Calculated properties

With r2SCAN+U+rVV10, we obtain for MnSeO4·H2O in C2/c a density of 3.55 g/cm³ and an energy above competing phases of 30 meV/atom. In experiments on MnSeO4·H2O (C2/c), the density is 3.48 g/cm³ (kieserite type, X-ray density).
Calculations on Mn2O5S in I4_1/amd with r2SCAN+U yield a density of 3.73 g/cm³.
With r²SCAN, we obtain for Cs2Fe3NaO6 in C2 an energy of formation of -1.8 eV per atom.
Calculations on ThV2O6 in C2/m with r²SCAN yield a volume of 13 Å³ per atom.
Calculations on Ba2CaO6U in P2_1/c with PBE yield a net moment of 0.0 μB per atom.
Calculations on AlLiO4Tc in Imm2 with r²SCAN yield a volume of 10 Å³ per atom.
With r2SCAN+U+rVV10, we obtain for FeOBr in P21/c a density of 4.00 g/cm³ and an energy above competing phases of 101 meV/atom.
Calculations on CrO4Tb in P2_1/c with r2SCAN+U (remark: 4f moments left out) yield a largest atomic moment of 0.78 μB, a magnetisation of 0.16 T and a lead of parallel spins over the best other order of 2 meV per magnetic atom. Measurements on CrO4Tb (I41/a) find an ordered moment of 8.97 μB (for Tb, at 2 K, by neutron diffraction, on a powder).
With r²SCAN, we obtain for F6LiPd2 in C2/c a volume of 12 Å³ per atom.
Calculations on LaCuS2 in P21/c with r2SCANh yield a calculated band gap of 2.2 eV.
Calculations on CsF6RbZr in P3m1 with r²SCAN yield a density of 4.22 g/cm³ and a cohesive energy of 5.06 eV/atom.
With HSE06, we obtain for CaK2Se4Zr in C2/c a calculated least direct gap of 2.44 eV.
With PBE force theorem, Monte Carlo, we obtain for perovskite F3KNi (transition: Néel) a Néel temperature by the force theorem of 534 K. Experiment gives it a Néel temperature of 246 K (perovskite, single crystal).
With r2SCAN+D4, we obtain for F3OSb in I-43m an energy of formation of -2.1 eV per atom.
Calculations on KNaF2 in Fd-3m with HSE06 yield a calculated least direct gap of 8.43 eV.
With HSE06, we obtain for C2Sr-II a net moment of 0.0 μB per atom.